| crystal | space group | case | expt. | theory | remark | result |
|---|---|---|---|---|---|---|
| Te5Tl2 | I4/m, No. 87 | - | - | PBEsol | - | mean atomic volume 33.5 A^3/atom |
| Al3In2P3Sb2 | Cm, No. 8 | - | - | PBE | - | calculated minimum direct band gap 0.781 eV |
| γ-O8P2Zn3 | - | +2% uniaxial strain along [010] | - | GLLB-SC | doubtful | orientationally averaged effective hole mass (harmonic average) 2.600 m0 |
| La4S3Te3 | R3m | - | - | PBE+D3(BJ) | - | electron band mass 0.75 m0 |
| BiFe2O6Sc | R3, No. 146 | - | - | MACE-MPA-0 (machine-learned potential) | - | lowest zone-center optical phonon frequency (negative if imaginary) 111.0 cm⁻¹ |
| Sc2Hf5ZrN2 | Amm2 | - | - | PBE | - | DOS near EF (about ±0.2 eV) 0.626 states/eV per atom |
| La4O4SSe | P2/m, No. 10 | +2.4% biaxial strain in the (001) plane | - | PBEsol | - | lattice constant a 7.151 Å; cell parameter along the b axis 4.127 Å; lattice constant c 6.838 Å; calculated density 6.013 g/cm³; average nearest-neighbor distance ⟨dNN⟩ 2.529 Å; shortest center-to-vertex distance in the Se coordination polyhedron 3.067 Å |
| GaNbO6Sr2 | P4/mmm, No. 123 | - | - | PBEsol | doubtful | orientationally averaged effective hole mass (harmonic average) 1.216 m0 |
| AlGa2O6Sc | R3, No. 146 | R3 order with 54% unlike pairs | - | r2SCAN | doubtful: it includes the strain energy of another functional's geometry | heat of formation -2.81 eV per atom |
| Al2InO6Y | R32, No. 155 | - | - | PBEsol | - | calculated density 5.864 g/cm³; average nearest-neighbor distance ⟨dNN⟩ 1.945 Å; lattice constant a 5.222 Å; lattice constant c 12.72 Å; mean bond length between the In site and its 3 nearest neighbours 2.107 Å |
| Ge5Si4Sn | R3m, No. 160 | -1% biaxial strain in the (0001) plane | - | PBEsol | - | DOS near EF (about ±0.2 eV) 0.089 states/eV per atom; strain energy per atom 2.279 meV/atom; ⟨σ∥⟩ (tension positive) -1.625 GPa |
| Janus SnSSe | P3m1 | - | - | HSE06 | - | calculated minimum direct band gap 2.061 eV |
| BiGeSbSe4 | I-4m2, No. 119 | - | - | PBEsol | - | mean atomic volume 26.3 A^3/atom |
| MoO4Rb2 | C2/m, No. 12 | +2.25% uniaxial strain along [100] | - | GLLB-SC | - | calculated band gap 6.94 eV |
| MoS4Ti | P-6m2, No. 187 | +3% biaxial strain in the (0001) plane | - | r2SCAN+D3(BJ) | doubtful | DOS near EF (about ±0.2 eV) 0.195 states/eV per atom |
| GeO8SiSn2 | I-4, No. 82 | - | - | PBEsol | doubtful | orientationally averaged effective hole mass (harmonic average) 8.650 m0 |
| CoSe | P6_3/mmc, No. 194 | -3.6% uniaxial strain along [0001] | - | r2SCAN | doubtful | ⟨vF⟩ 3.014 10⁵ m/s |
| Fe | Fm-3m | - | Fe (Im-3m): longitudinal speed of sound 5.85 km/s (plate (bulk) velocity), transverse speed of sound 3.24 km/s (polycrystal, 295 K), Debye temperature 453 K (calorimetric, fitted to heat capacity curve) | PET-OMat-S (machine-learned potential) | - | polycrystalline longitudinal elastic wave velocity vl 5.189 km/s; polycrystalline transverse sound velocity 3.336 km/s; θD from elastic constants 500.8 K |
| HfO8Ti2Zr | C222, No. 21 | -2% biaxial strain in the (100) plane | - | GLLB-SC | - | calculated minimum direct band gap 4.328 eV |
| HfTiTa2Nb2C6 | P3m1 | +2.4% uniaxial strain along [0001] | - | LDA | - | calculated band gap 0.00 eV |
| Cd2In3O8Sc | R-3m, No. 166 | - | - | PBEsol | - | calculated density 6.421 g/cm³; average nearest-neighbor distance ⟨dNN⟩ 2.157 Å; lattice constant a 6.501 Å; lattice constant c 15.74 Å; mean bond length between the Sc site and its 6 nearest neighbours 2.131 Å |
| Ag2Cr3TaO8 | P63mc | - | - | PBE+U | - | mean atomic volume 12.1 A^3/atom |
| Ba2O6TiZr | Amm2, No. 38 | -1% biaxial strain in the (100) plane | - | PBE | - | mean atomic volume 14.2 A^3/atom |
| CMo | P6_3/mmc, No. 194 | - | - | LDA | - | DOS near EF (about ±0.2 eV) 0.331 states/eV per atom; relative energy vs. the P3m1 polymorph -180.7 meV/atom |
| CaCu3Zn2 | Cmmm, No. 65 | +1.5% uniaxial strain along [100] | - | r2SCAN | doubtful: the k-mesh, or the interpolation on it, may be too coarse | DOS near EF (about ±0.2 eV) 0.428 states/eV per atom |
| BaO6SrTi2 | P4/mmm, No. 123 | -2.4% uniaxial strain along [110] | - | PBEsol | - | electron band mass 0.55 m0 |
| CdCu4MgSe8Si2 | Pm, No. 6 | - | - | PBE | - | calculated minimum direct band gap 0.660 eV |
| Ga3In2N5 | R3m, No. 160 | -3.6% biaxial strain in the (0001) plane | - | PBEsol | - | mean atomic volume 12.3 A^3/atom |
| α-GeTe | - | -1% biaxial strain in the (0001) plane | unstrained GeTe (Fm-3m): volume 27.27 Å³/atom (diffraction) | PBE | - | mean atomic volume 28.5 A^3/atom |
| AlGa2P3 | P3m1, No. 156 | -1.2% biaxial strain in the (0001) plane | - | PBEsol | - | ε⊥ (normal to the (0001) plane) 0.604 % |
| F9Hg3MnRb | P-6c2, No. 188 | - | - | PBE+U | - | largest on-site spin moment 4.650 μ_B |
| YLuO3 | R-3c | - | - | LDA | - | orientationally averaged effective hole mass (harmonic average) 0.758 m0 |